DFT results

When PbLaZnNbO6 (space group R3) is calculated with DFT-LDA, the theoretical energy gap is 3.02 eV.
When FeSbAs (space group Pmn21) is calculated with HSE12, the theoretical energy gap is 1.45 eV.
When LiAg5In2Al4Se12 (space group I-4) is calculated with HSE, the theoretical energy gap is 1.97 eV.
When SrNa2SiSSe3 (space group Cm) is calculated with HSE, the theoretical energy gap is 3.21 eV.
When the yttrium aluminum oxide Y4Al2O (space group I4/mmm) is calculated with HSE12, the theoretical energy gap is 0.00 eV.
When ordered Sc0.4Ga0.6N (space group Imm2) is calculated with r²SCAN, the theoretical energy gap is 2.91 eV.
When LaZnIn2 (space group C2/m) is calculated with r²SCAN, the theoretical energy gap is 0.00 eV.
We ran HSE06+D3(BJ) on Nb2MoS5Se (space group Cm) (remark: doubtful) and found that its theoretical energy gap is 0.21 eV.
When the Ti-Au-Zn-Ga compound TiAuZnGa (space group Pmmm) is calculated with r²SCAN, the theoretical energy gap is 0.00 eV.
When zinc-blende InP (space group F-43m) (-2.25% biaxial strain in the (110) plane) is calculated with HSE, the theoretical energy gap is 1.43 eV. In experiments on unstrained InP (F-43m), the band gap is 1.3 eV (300 K).
When α-arsenic telluride is calculated with HSE12, the theoretical energy gap is 0.89 eV. As measured, it has a band gap of 1.0 eV (monoclinic, 0 K).
When SnNb3C2Ge2 (space group Pmm2) is calculated with SOGGA, the theoretical energy gap is 0.00 eV.
When copper nitride (space group Pm-3m) is calculated with HISS, the theoretical energy gap is 1.26 eV. Experimentally, it has an optical gap of 1.92 eV (anti-ReO3, UV-vis absorption).
We ran HSE on the Sc-Mo-Zn compound Sc2MoZn (space group P4/mmm) and found that its theoretical energy gap is 0.00 eV.
When chalcopyrite cadmium germanium arsenide is calculated with HISS, the theoretical energy gap is 0.78 eV. In the lab, CdGeAs2 (I-42d) shows a band gap of 0.53 eV (chalcopyrite, 298 K).
When the lutetium scandium tantalum oxide LuScTa2O8 (space group I-4m2) is calculated with M06-SX, the theoretical energy gap is 6.28 eV.
We ran HSE on ordered Zn0.25Cd0.75Te0.75Se0.25 (space group R3m) and found that its theoretical energy gap is 1.50 eV.
When the copper mercury titanium sulfide Cu2HgTiS4 (space group I-42m) is calculated with rVV10, the theoretical energy gap is 0.23 eV.
We ran HSE on the beryllium copper indium sulfide Be2CuInS4 (space group I-42m) (on the lattice of Be2CuGaS4) and found that its theoretical energy gap is 3.18 eV.
When Cu2SnSiO6 (space group Pmm2) (+0.75% shear strain between [100] and [010]) is calculated with N12 (remark: not the ground state; doubtful: the gap is so narrow that the bands may be crossed or inverted), the theoretical energy gap is 0.03 eV.
When Cd2AlPO2 (space group Cmc21) is calculated with HSE, the theoretical energy gap is 1.48 eV.
When ordered In0.25Ga0.75As0.25Sb0.75 (space group R3m) (-1.5% biaxial strain in the (0001) plane) is calculated with HSE, the theoretical energy gap is 0.00 eV.
We ran HSE on the lithium silver gallium sulfide LiAgGa2S4 (space group I-42m) (+2.4% biaxial strain in the (001) plane) and found that its theoretical energy gap is 2.39 eV.
We ran GGA-PBEsol on PdGa5 (space group P-62m) and found that its theoretical energy gap is 0.00 eV. Experimentally, PdGa5 (I4/mcm) has a band gap of 0 eV (a metal, no gap).